DFT results

Within AM05, Ca5Mg (P-6m2) is found to have a calculated band gap of 0.0 eV.
ScZrPSe(11-20) (R3m) (d_slab = 3.7 Å) was studied in DFT (r2SCAN), where its calculated band gap equals 0.0 eV.
Within HISS, the (010) surface of MgBeSe2 (Cm) (3.8 Å film) is found to have a calculated band gap of 4.7 eV.
A sheet of VMn3Te8 (R-3m) (1L) was studied in HISS, where its calculated band gap equals 0.0 eV.
Nb2CuC MAX phase(11-20) (d_slab = 4.7 Å) was studied in hybrid DFT (HSE06), where its calculated band gap equals 0.0 eV.
Within DFT (LDA), YFeCrSi2 (I-4m2) is found to have a calculated band gap of 0.0 eV.
CsHg2GaSe4(001) (I222) (d_slab = 13.7 Å) was studied in hybrid DFT (HSE06), where its calculated band gap equals 2.5 eV.
Within HSEsol, Cs2N3Br(100) (P4/mbm) (d_slab = 12.5 Å) is found to have a calculated band gap of 4.9 eV.
Within DFT (r2SCAN), NaHCl2 (Pnnm) is found to have a calculated band gap of 6.5 eV.
AgFeO2 (C2/c) was studied in MS-B86bl (remark: doubtful: the gap is so narrow that the bands may be crossed or inverted), where its calculated band gap equals 0.1 eV. Experimentally, AgFeO2 (3-layer polytype, R-3m) has an optical gap of 1.82 eV (powder, diffuse reflectance).
Within DFT (r2SCAN), Pt4Pd5Zn (Pmmm) is found to have a calculated band gap of 0.0 eV.
Ti3Mo5(010) (C2/m) (d_slab = 9.0 Å) was studied in DFT (r2SCAN), where its calculated band gap equals 0.0 eV.
Within DFT (r2SCAN), ordered InP0.25Sb0.75(11-20) (R3m) (d_slab = 11.2 Å) is found to have a calculated band gap of 0.9 eV.
Fe4Co3 (I4/mmm) was studied in hybrid DFT (HSE06), where its calculated band gap equals 0.0 eV.
Within hybrid DFT (HSE06), InGa2AlS6(001) (C2/c) (d_slab = 9.3 Å) is found to have a calculated band gap of 2.7 eV.
Pt2NiGe4 (R-3m) was studied in hybrid DFT (HSE06), where its calculated band gap equals 0.0 eV.